First-principles data

formula, symmetry, system, theory, remark, maximum zone-center phonon frequency (no LO-TO splitting) [1/cm], experiment
Ge₇C, No. 156, -, PET-MAD-S 1.6 (machine-learned potential), without LO-TO splitting, 618, -
Mg2CdCaO4, Cm, -, DFT (PBEsol), without LO-TO splitting, 548, -
KNaPbN₂, No. 115, -, PET-MAD-S 1.6 (machine-learned potential), without LO-TO splitting, 422, -
monteponite (cadmium(II) oxide), -, 6 GPa, DFT (PBE), without LO-TO splitting, 269, "CdO (rocksalt, Fm-3m) at ambient pressure: highest zone-centre phonon = 262 cm⁻¹ (infrared measurements)"
Mg₂Zn₃O₅, No. 160, -, MACE-MPA-0 (machine-learned potential), without LO-TO splitting, 563, -
YScAlN₃, No. 156, -, optB88-vdW, without LO-TO splitting, 662, -
BaCaO2, R-3m, -, MACE-MPA-0 (machine-learned potential), without LO-TO splitting, 510, -
Mg₃Cd, No. 221, "+2.4% strain along the [001] axis, no transverse cell relaxation", CHGNet 0.3.0 (machine-learned potential), without LO-TO splitting, 182, -
PtNi3Ge4, Pm, -, PET-OMat-S (machine-learned potential), without LO-TO splitting, 267, -
GeSiO₄, No. 65, -, MACE-MPA-0 (machine-learned potential), without LO-TO splitting, 859, -
SnGeS2, P4/mmm, -, PET-OMat-S (machine-learned potential), without LO-TO splitting, 148, -
Ca₂SnTeO₆, No. 12, -, SevenNet-l3i5 (machine-learned potential), without LO-TO splitting, 620, -